Calculated properties

Formula & Space group & System & Method & Remark & Average volume per atom [Å³/atom] & experiment \\
\hline
monoclinic RbAsF$_4$ & #5 & - & GGA-PBEsol & - & 18.9 & - \\
tetragonal Ti$_2$PdAg & #123 & - & HSE & - & 16.1 & - \\
tetragonal LaGa$_3$Al$_4$ & #123 & - & N12 & - & 19.2 & - \\
LaNi3Si & P4mm & - & r²SCAN & - & 15.7 & - \\
orthorhombic MoSe$_3$ & #74 & - & GGA-PBEsol & - & 22.1 & - \\
tetragonal La$_2$CuGaAl$_6$ & #99 & - & r²SCAN & - & 20.1 & - \\
Cu3InSb & P-6m2 & - & r2SCAN+rVV10 & - & 17.1 & - \\
rhombohedral ordered Ga$_{1.5}$In$_{0.5}$S$_3$ & #146 & - & SCAN+rVV10 & - & 18.9 & - \\
Ba3Fe2S6 & I4/mmm & - & PET-OMat-S (machine-learned potential) & not the ground state & 25.5 & - \\
rhombohedral GeSbTe$_3$ & #160 & uniaxial strain ∥ [1$\bar{1}$00]: -2.4% & LDA & - & 28.7 & - \\
rock salt CsF & - & - & PET-OMAD-S (machine-learned potential) & - & 26.3 & volume = 27.11 Å³/atom (diffraction) \\
triclinic MgBePb$_2$P$_2$As$_2$ & #1 & - & SevenNet-0 (machine-learned potential) & - & 25.9 & - \\
triclinic Cd$_4$Zn$_2$Se$_2$Te$_3$S & #1 & (100) in-plane biaxial strain of +1% & Stillinger-Weber (force field) & - & 28.7 & - \\
Y3Pt2Ga & P4/mmm & - & LDA & - & 20.6 & - \\
monoclinic CaNb$_2$O$_6$ & #12 & (001) in-plane biaxial strain of -1% & HSEsol & - & 13.3 & unstrained CaNb2O6 (Pbcn): volume = 12.41 Å³/atom (diffraction) \\
tetragonal BeAu$_2$ & #139 & - & LAK & - & 15.3 & - \\
tetragonal KCuC$_2$ & #123 & - & SG4 & - & 22.3 & KCuC2 (P42/mmc): volume = 22.92 Å³/atom (diffraction) \\
cubic PtAg$_3$ & #221 & uniaxial strain ∥ [111]: +2% & MS-PBEl & - & 16.5 & - \\
NaCl-type ScS & - & uniaxial strain ∥ [001]: -0.75% & GGA-PBEsol & - & 16.9 & unstrained ScS (Fm-3m): volume = 17.23 Å³/atom (diffraction) \\
GaVO4 & F-43m & - & r²SCAN & - & 22.2 & - \\
cubic Ta$_3$NbNi$_4$Ga$_4$ & #215 & - & GGA-PBEsol & - & 15.3 & - \\
CsNa5Bi2 & P3m1 & - & PET-MAD-S 1.6 (machine-learned potential) & - & 37.0 & - \\
tetragonal TiPt$_6$Pd & #123 & - & EAM (force field) & - & 15.2 & - \\
tetragonal KTaP$_2$ & #122 & - & r²SCAN & - & 30.9 & - \\